DFT results

Calculations on a sheet of Hf2ZrS6 in R-3 (1 layer) with PBE+D3(BJ) yield a mean distance to the nearest neighbour of 2.548 Å, a height between the outermost atoms of 2.917 Å and a lattice constant a of 6.280 Å.
With PBEsol, we obtain for the AlAsGa2P2(010) surface in Cm, no. 8 (3.9 Å film) an ionization potential of 5.60 eV.
With r2SCAN, we obtain for the ordered Zr0.25Ti0.75N(11-20) surface in R-3m, no. 166 (7.7 Å film) (remark: doubtful: it includes the strain energy of another functional's geometry) a surface energy of 2.81 J/m².
Calculations on the CoNiSi2(010) surface in Pmn2_1, no. 31 (5.2 Å film) with LDA yield a surface energy of 3.16 J/m².
Calculations on the ordered Mg0.5Zn0.5O(11-20) surface in P3m1, no. 156 (6.5 Å film) with HSE06@PBE yield an electron affinity of 3.22 eV.
With PBE, we obtain for a neutral H interstitial in KYPt2P2 in Pmm2 (24-atom cell) a largest shift of a host atom of 0.239 Å.
With PBEsol, we obtain for CoNi in R-3m, no. 166 a density of states within about 0.2 eV of the Fermi level of 1.086 states/eV per atom, a mean Fermi velocity of 3.409 10⁵ m/s, a spin polarisation near the Fermi level of -71.46 % and a largest spin moment on one atom of 1.599 μB. When CoNi (alloy, Fm-3m) is measured, the ordered moment is 1.8 μB (for Co, neutron diffuse scattering).
Calculations on a 2D slab of ordered GaTe0.5Se0.5 in R3m, no. 160 (2 layers) with PET-MAD-S 1.6+D3(BJ) (machine-learned potential) yield a cleavage energy of 0.29 J/m².